{"compound": "w-boron nitride(10-10) surface", "system": "4.4 Å thick film", "method": "revPBE", "E_vac − E_CBM [eV]": 1.05, "lab value": "BN (cubic, F-43m): electron affinity = -0.3 eV"}
{"compound": "rutile tin(IV) oxide(001) surface", "system": "4.8 Å thick film", "method": "PBE+D3(BJ)", "ionization potential [eV]": 6.16, "lab value": "SnO2 (rutile, P42/mnm): ionisation energy = 8.5 eV"}
{"compound": "tetragonal Ru2WNb2Ta", "space_group": "P4mm", "system": "vanadium substituting for tantalum, 1 out of 4", "method": "PET-OMAD-S (machine-learned potential)", "substitutional energy [eV]": 0.33}
{"compound": "orthorhombic AlGaInAs3", "space_group": "Imm2", "method": "DFT-PBEsol", "remark": "without LO-TO splitting", "highest phonon wavenumber at q = 0 (without LO–TO splitting) [1/cm]": 358}
{"compound": "monoclinic Zn2MgSi3N6", "space_group": "Cm", "method": "rev-vdW-DF2", "calculated energy band gap [eV]": 1.02}
{"compound": "orthorhombic ordered Zr0.5Ti0.5Si", "space_group": "Pmc21", "method": "DFT-PBE", "density of states N(E) averaged over approximately EF ± 0.2 eV [states/eV per atom]": 0.287}
{"compound": "Ni3Fe", "space_group": "I4/mmm", "method": "DFT-PBE", "atomic volume [Å³ per atom]": 11.1, "lab value": "Ni3Fe (Pm-3m): volume = 11.14 Å³/atom (diffraction)"}
{"compound": "hexagonal Cu6PtRh", "space_group": "P-6m2", "system": "neutral copper monovacancy (VCu) (site 2 of 2), 24-atom supercell, elemental reference states", "method": "DFT-PBEsol", "E_form [eV]": 1.43}